Simulation summary

HSEsol run on CrAu8 (I4/mmm) finished: total magnetic moment per atom = 0.5 μ_B/atom
DFT-PBEsol run on Ni5Si (Cmmm) finished: total magnetic moment per atom = 0.0 μ_B/atom
optB86b-vdW run on Mn2FeAl3 (P4/mmm), +2.25% shear, axes [001] and [110] finished: total magnetic moment per atom = 0.7 μ_B/atom
DFT-HSE06 run on TaIrCoAl (R3m), biaxial ε∥ = -1%, (110) plane finished: total magnetic moment per atom = 0.0 μ_B/atom
HSE12s run on ordered VS1.5Te0.5 (P3m1) finished: total magnetic moment per atom = 0.5 μ_B/atom
HSE12s run on Fe2Co (C2/m) finished: total magnetic moment per atom = 2.8 μ_B/atom
r2SCAN+rVV10 run on Hf2VS3Se3 (P3m1) finished: total magnetic moment per atom = 0.1 μ_B/atom
optB88-vdW run on Ba2IrNi (R3m) finished: total magnetic moment per atom = 0.0 μ_B/atom
mTASK run on FeCo3Cu2 (P2/m) finished: total magnetic moment per atom = 1.5 μ_B/atom
MGGAC run on SnGeMnTe4 (Cm) finished: total magnetic moment per atom = 0.6 μ_B/atom
SCAN run on FePtNi (I4mm) finished: total magnetic moment per atom = 1.4 μ_B/atom
revTPSS run on Na3CrH6 (R-3) finished: total magnetic moment per atom = 0.3 μ_B/atom
WC run on GdSH (P6_3/mmc) finished: total magnetic moment per atom = 2.3 μ_B/atom
AM05 run on La2CoAg3Si4 (C222) (remark: not the ground state) finished: total magnetic moment per atom = 0.1 μ_B/atom
DFT-r2SCAN run on Mn2CoSi (F-43m), keeping the Mn2RuSi lattice (remark: doubtful: a control may not isolate what it is meant to, or may not be quite as described) finished: total magnetic moment per atom = 2.1 μ_B/atom
AM05 run on Mn2InGe (I4mm) (remark: doubtful: the result may owe much to the strain of another method's geometry) finished: total magnetic moment per atom = 1.5 μ_B/atom
DFT-PBEsol run on Ti5MoN6 (P-62m), keeping the W5MoN6 lattice finished: total magnetic moment per atom = 0.2 μ_B/atom
rev-vdW-DF2 run on CoAlF6 (R-3) finished: total magnetic moment per atom = 0.5 μ_B/atom
MS-B86bl run on RbReCl6 (R-3), keeping the CsReCl6 lattice finished: total magnetic moment per atom = 0.2 μ_B/atom
DFT-PBEsol run on Sr2MnZnO2S2 (Cm) finished: total magnetic moment per atom = 0.0 μ_B/atom
DFT-HSE06 run on Fe3PbSn2 (P6/mmm) (remark: not the ground state) finished: total magnetic moment per atom = 1.4 μ_B/atom
TM run on Hf2Zr3VN6 (P-62m) finished: total magnetic moment per atom = 0.1 μ_B/atom
LDA+U run on Sr2CoZnO2Se2 (P3m1), -1.5% [11-20] uniaxial strain (remark: not the ground state) finished: total magnetic moment per atom = 0.4 μ_B/atom
DFT (LDA) run on Sr2MnI6 (P-31m) finished: total magnetic moment per atom = 0.6 μ_B/atom
TM run on FeSi (P6/mmm) finished: total magnetic moment per atom = 0.6 μ_B/atom; vs lab value: FeSi (phase not stated): saturation moment per atom 0.1 μB (5 K, disordered alloy, per Fe atom, magnetisation measurements)
DFT-r2SCAN run on ScZrNi2 (Fm-3m), keeping the ScZrRu2 lattice finished: total magnetic moment per atom = 0.0 μ_B/atom
DFT-HSE06 run on CrCu3As2 (P-4m2) finished: total magnetic moment per atom = 0.5 μ_B/atom
LDA+U run on CaMnBr6 (C2) finished: total magnetic moment per atom = 0.4 μ_B/atom
DFT-HSE06 run on MoN2F4 (P-1), pressurized to 1 GPa finished: total magnetic moment per atom = 0.3 μ_B/atom
DFT-PBEsol run on Mn2CoSn (F-43m), +2% biaxial (111) strain at constant perpendicular cell length (remark: doubtful: a reported test of magnetic order or of stability may not show what is said of it) finished: total magnetic moment per atom = 0.7 μ_B/atom; vs lab value: unstrained Mn2CoSn (F-43m): saturation moment per atom 0.745 μB (polycrystal, 5 K, SQUID)
DFT-PBEsol run on Ca4Pt2FeNiN2 (I4/mmm), +1.6% biaxial strain in the (001) plane finished: total magnetic moment per atom = 0.1 μ_B/atom
DFT-r2SCAN run on ScNiF6 (R-3), pressurized to 6 GPa finished: total magnetic moment per atom = 0.4 μ_B/atom